DFT results

compound, space group, system, functional, volume per atom [Å³ per atom], observed
wurtzite CdS, P63mc, -1.2% biaxial strain in the (0001) plane, GGA-PBEsol, 24.5, unstrained CdS (P63mc): volume = 25.12 Å³/atom (diffraction)
rhombohedral Au2 Br3, "R-3c, rhombohedral", -, GGA-PBE, 27.1, -
M'-type lutetium tantalate, -, +2% [010] uniaxial strain, PET-MAD-S 1.6 (machine-learned potential), 12.0, unstrained LuTaO4 (P2/c): volume = 11.92 Å³/atom (diffraction)
tetragonal BaTiO3, P4mm, -1% biaxial strain in the (100) plane, r²SCAN, 12.8, unstrained BaTiO3 (P4mm): volume = 12.86 Å³/atom (diffraction)
monoclinic N2 Nb1 Ti1, "C2/m, monoclinic", -, PET-MAD-S 1.6 (machine-learned potential), 10.1, -
orthorhombic Ge3 Y1, "Cmcm, orthorhombic", "biaxial ε_∥ = -2%, (001) plane", GGA-PBEsol, 19.5, -
zinc-blende SiGe, F-43m, -, LDA, 20.6, -
orthorhombic ordered Al0.5Ga0.5N, "Pmma, orthorhombic", -, rev-vdW-DF2, 15.4, -
Ba2FeSnO6, P4/mmm, -, GGA-PBEsol, 13.1, -
rhombohedral Fe1 Ga1 O6 P2, "R3m, rhombohedral", -, MACE-MPA-0 (machine-learned potential), 13.5, -
orthorhombic Cd1 Mg1 S4 Sn2, "Cmmm, orthorhombic", at a pressure of 2 GPa, PET-OMAD-S (machine-learned potential), 20.6, -
Ni4MnFe3, I4/mmm, -, GGA-PBE, 11.5, -
Ga3PAs2, Imm2, -, PET-OMAD-S (machine-learned potential), 21.8, -
Cu6Sn5, C2/c, +1.5% biaxial strain in the (001) plane, r²SCAN, 18.0, unstrained Cu6Sn5 (C2/c): volume = 17.78 Å³/atom (diffraction)
rhombohedral TlBiS2 (thallium bismuth sulfide), "R-3m, rhombohedral", at a pressure of 1.5 GPa, r²SCAN, 26.5, "TlBiS2 (R-3m) at ambient pressure: volume = 26.59 Å³/atom (295 K, diffraction)"
tetragonal Ba3 In2 O6, "I4/mmm, tetragonal", "biaxial ε_∥ = -1.6%, (100) plane", CHGNet 0.3.0+D3(BJ) (machine-learned potential), 17.5, unstrained Ba3 In2 O6 (I4/mmm): volume = 17.33 Å³/atom (diffraction)
hexagonal Co1 Ru3, "P-6m2, hexagonal", "biaxial ε_∥ = -2%, (0001) plane", PET-OMat-S (machine-learned potential), 12.7, -
CaSn, Cmcm, -, GGA-PBE, 30.8, -
orthorhombic ordered SnS0.5Se0.5, "Pmn2_1, orthorhombic", +1% [001] uniaxial strain, rev-vdW-DF2, 26.1, -
orthorhombic F6 Pb2 Zn1, "Immm, orthorhombic", -, rev-vdW-DF2, 15.2, -
orthorhombic Re1 W1, "Cmmm, orthorhombic", "biaxial ε_∥ = -2%, (100) plane", r²SCAN, 15.1, -
rhombohedral S3 Sn1 Zn1, "R3c, rhombohedral", -, PET-OMat-S+D3(BJ) (machine-learned potential), 20.1, -
hexagonal TiS (titanium monosulfide), "P6_3/mmc, hexagonal", "biaxial ε_∥ = +2.25%, (0001) plane", r²SCAN, 15.2, unstrained TiS (P63/mmc): volume = 15.18 Å³/atom (diffraction)
TaGe, P63/mmc, -, GGA-PBEsol, 21.6, -
monoclinic Co1 Ir3 Si4, "Pm, monoclinic", -, PET-OMat-S (machine-learned potential), 13.8, -
trigonal Al2 N1 P1, "P3m1, trigonal", "biaxial ε_∥ = -2%, (0001) plane", GGA-PBEsol, 14.5, -
trigonal Na3 Nb2 O9 Ta1, "P-3m1, trigonal", -, SevenNet-l3i5 (machine-learned potential), 12.8, -
linnaeite (tricobalt tetrasulfide), -, "biaxial ε_∥ = -1%, (001) plane", GGA-PBE, 14.2, unstrained Co3S4 (Fd-3m): volume = 14.84 Å³/atom (diffraction)
CuPt-ordered InP0.5As0.5, -, -0.5% [0001] uniaxial strain, GGA-PBE, 27.8, -
rhombohedral Bi1 Li2 Nb1 O6, "R-3, rhombohedral", at a pressure of 6 GPa, GGA-PBE, 11.1, -
tetragonal In1 N2 Y1, "I4/mmm, tetragonal", -, SevenNet-0 (machine-learned potential), 14.0, -
trigonal As1 B2 N1, "P3m1, trigonal", -, GFN1-xTB (tight binding), 9.8, -